When Si4C in C2/m (at 3 GPa) is calculated with DFT (PBEsol), the V/N is 15.6 Å³ per atom.
We ran SevenNet-0 (machine-learned potential) on AlBe in P-6m2 (at 12 GPa) and found that its V/N is 11.7 Å³ per atom.
We ran DFT (PBEsol) on Sn2VMoS8 in C2/m and found that its density is 4.136 g/cm3, its avg. NN distance rNN is 2.395 angstrom, its unit-cell parameter a is 12.23 angstrom, its unit-cell parameter b is 7.601 angstrom, its unit-cell parameter c is 6.468 angstrom and its β (conventional cell) is 121.1 degrees.
When ScTaPd6 in P4/mmm (+1.5% uniaxial strain along [001]) is calculated with CHGNet 0.3.0 (machine-learned potential), the total energy per atom referenced to zero strain is 0.569 meV/atom and the axial stress under uniaxial loading (tensile positive) is 0.759 GPa.
When InAlAs2 in Amm2 is calculated with DFT (PBEsol), the B0 is 80 GPa.
When L21 GaMnNi2 (ε_[111] = +1.5%, uniaxial) is calculated with DFT (PBEsol), the net magnetization is 1.01 μB/atom. Measurements on unstrained GaMnNi2 (L21, Fm-3m) find a saturation moment per atom of 1.04 μB (spontaneous magnetisation at 4.2 or 5 K).
When Cu2O in Pn-3m (-1.5% uniaxial strain along [001]) is calculated with DFT (PBE), the density is 5.895 g/cm3, the avg. NN distance rNN is 1.871 angstrom, the shortest O–neighbor distance in the first coordination shell is 1.871 angstrom, the longest O–X distance (X = first-shell neighbor) is 1.871 angstrom and the mean lateral strain ε_lat is 0.699 %. Measurements on unstrained Cu2O (Cu2O type, Pn-3m) find a density of 6.1 g/cm³ (293 K, X-ray density).
When AlN in P6_3/mmc (starting from the NiAs-type structure) is calculated with PET-OMat-S (machine-learned potential), the heat of formation is -1.13 eV per atom. In the lab, AlN (P63mc) shows a formation enthalpy of -76.1 kcal/mol (298 K, dissociation pressure).
We ran DFT (PBE) on hcp Ir in P63/mmc and found that its density of states N(E) averaged over approximately EF ± 0.2 eV is 1.225 states/eV per atom and its energy relative to fcc is 74.80 meV/atom.
We ran DFT (PBE) on ordered Ga0.5Al0.5P in P3m1 (ε_[0001] = +0.5%, uniaxial) and found that its electron effective mass m* is 0.30 m0.
When In3AlSe4 in I-42m is calculated with DFT (PBEsol), the unit-cell parameter a is 7.948 angstrom, the unit-cell parameter c is 6.489 angstrom, the density is 5.569 g/cm3 and the avg. NN distance rNN is 2.654 angstrom.
When Co3Ru2PtSi3 in Amm2 is calculated with PET-OMat-S (machine-learned potential) (remark: without LO-TO splitting), the highest optical phonon frequency at Γ is 455 cm^-1.
When W3Nb3C5 in Cm (+1.6% equibiaxial strain in (001)) is calculated with DFT (PBEsol), the calculated electronic band gap is 0.00 eV.
We ran DFT (PBEsol) on olivine FeLiAsO4 in Pnma and found that its largest on-site spin moment is 3.346 Bohr magnetons.
When Zn6Sb3As in R-3m is calculated with MACE-MPA-0 (machine-learned potential), the V/N is 24.9 Å³ per atom.
When Al2B3N4P in Imm2 ([001]–[100] shear strain: +3.38%) is calculated with PBE+D3, the electron effective mass m* is 0.52 m0.
We ran CHGNet 0.3.0 (machine-learned potential) on ordered Hf0.5Ti0.5O2 in Pmmm (ε_[100] = -2.4%, uniaxial) and found that its V/N is 11.6 Å³ per atom.
We ran GFN1-xTB (tight binding) on GeC3Si6 in Cm (+1% equibiaxial strain in (001)) and found that its density of states N(E) averaged over approximately EF ± 0.2 eV is 0.047 states/eV per atom, its total energy per atom referenced to zero strain is 2.190 meV/atom and its average in-plane stress (tensile positive) is 2.284 GPa.
When FeMgO3 in R-3 is calculated with DFT (PBEsol), the V/N is 9.4 Å³ per atom.
We ran PBE+D3(BJ) on InCuAsCl in R3m and found that its Fermi-surface average of vF is 3.891 10⁵ m/s.
We ran DFT (LDA) on AlB2-type ScB2 in P6/mmm (ε_[11-20] = -1%, uniaxial) and found that its density of states N(E) averaged over approximately EF ± 0.2 eV is 0.312 states/eV per atom and its Fermi-surface average of vF is 5.991 10⁵ m/s.
When Al3Sb2P in Cmc2_1 is calculated with HSE06@PBE, the calculated electronic band gap is 1.87 eV.
We ran WC on WSe3 in P4/nmm (remark: doubtful) and found that its density of states N(E) averaged over approximately EF ± 0.2 eV is 0.304 states/eV per atom.
We ran PET-MAD-S 1.6+D3(BJ) (machine-learned potential) on AuSbF4 in Cmmm and found that its lowest q = 0 optical phonon frequency ν_opt (minus sign if imaginary) is -245.2 cm^-1.
When SnNiRhMn in F-43m (+3% biaxial strain in (111), no Poisson relaxation) is calculated with PET-OMat-S (machine-learned potential), the total energy per atom referenced to zero strain is 27.18 meV/atom and the average in-plane stress (tensile positive) is 9.047 GPa.
We ran PBE+D3 on ZnMgPI in P3m1 (at 2 GPa) and found that its electron effective mass m* is 0.21 m0.
We ran MACE-MPA-0+D3(BJ) (machine-learned potential) on Al2InAs3 in C222 and found that its B0 is 76 GPa.
We ran PBE+U on Hg13Au9Eu4 in P-6m2 and found that its unit-cell parameter a is 13.66 angstrom and its unit-cell parameter c is 4.036 angstrom.
We ran WC on hcp Sc in P6_3/mmc (+2.25% equibiaxial strain in (10-10)) and found that its lowest q = 0 optical phonon frequency ν_opt (minus sign if imaginary) is 128.2 cm^-1.
When SiO2 in P3121 is calculated with HSE06@PBE, the calculated lowest direct band-gap energy E_dir is 8.147 eV. In experiments on SiO2 (P42/mnm), the optical gap is 8.75 eV (single crystal, 290 K, optical absorption threshold).
We ran DFT (PBE) on Cd2Sn2Se3Te in Pmmm (lattice fixed to that of Sn2Ge2Se3Te) and found that its density of states N(E) averaged over approximately EF ± 0.2 eV is 0.188 states/eV per atom.
When NiPd3Ge2Si2 in Pm is calculated with DFT (PBE), the unit-cell parameter a is 5.598 angstrom, the unit-cell parameter b is 3.514 angstrom, the unit-cell parameter c is 6.169 angstrom, the density is 7.929 g/cm3, the avg. NN distance rNN is 2.427 angstrom and the β (conventional cell) is 90.01 degrees.